Simulation summary

According to r2SCAN meta-GGA, Pb3MgTeS2Se (P1, no. 1) (P = 1.5 GPa) has a volume per atom of 26.6 A^3/atom. According to DFT-LDA, PbCaK2I6 (Fm-3m, no. 225) (lattice parameters set to K2CaPbBr6 values) has a harmonic average of the effective mass of holes over crystal directions of 0.880 m_e. At the HSE06 hybrid DFT level, Si4Ge3Sn (Amm2) (at 2 GPa) shows a lattice parameter along the a axis of 3.966 angstrom, a lattice constant b of 7.960 angstrom, a c of 11.25 angstrom, a calculated density of 4.199 g/cm3, a nearest-neighbor distance averaged over all atoms of 2.407 angstrom and a shortest Sn–X distance (X in the first shell) of 2.517 angstrom. At the PET-OMAD-S (machine-learned potential) level, Ag2MgSiTe4 (I-42m, no. 121) (-0.5% uniaxial strain parallel to [110]) shows a volume per atom of 30.5 A^3/atom. At the DFT (PBEsol) level, Mn3Co (P4/nmm, no. 129) (remark: doubtful) shows a wavenumber of the lowest-lying optical phonon at the Brillouin zone centre (negative if imaginary) of 103.2 cm^-1. According to GFN1-xTB (tight binding), Co3Si (P63/mmc, no. 194) (+3% uniaxial strain parallel to [1-100]) has a volume per atom of 10.6 A^3/atom. According to HISS, Cu3Au-type Ir3Ti (P = 8 GPa) has a volume per atom of 13.7 A^3/atom. In experiments on Ir3Ti (Pm-3m) at ambient pressure, the volume is 14.36 Å³/atom (diffraction). According to DFT (PBEsol), Ga4Co6OsMn (I4/mmm, no. 139) has a volume per atom of 11.4 A^3/atom. At the DFT-LDA level, SnMg3Ge5P6 (Cm, no. 8) shows an electronic density of states near the Fermi level (within about 0.4 eV) of 0.241 states/eV per atom. According to EAM (force field), AlCu4Pt2 (R3m, no. 160) has an elastic stiffness c44 of 35.16 GPa, an isotropic Poisson ratio (VRH) of 0.380, a longitudinal sound speed in the polycrystalline material of 4.033 km s⁻¹, an isotropic aggregate VS of 1.776 km s⁻¹ and a Debye temperature from elastic constants of 250.7 K. At the SevenNet-l3i5+D3(BJ) (machine-learned potential) level, C6H8Tl2O4 (P-1, no. 2) shows a volume per atom of 10.8 A^3/atom. At the HSE06 hybrid DFT level, TiScNa2O4 (P2/m, no. 10) shows a maximum site-projected spin moment of 0.863 μ_B.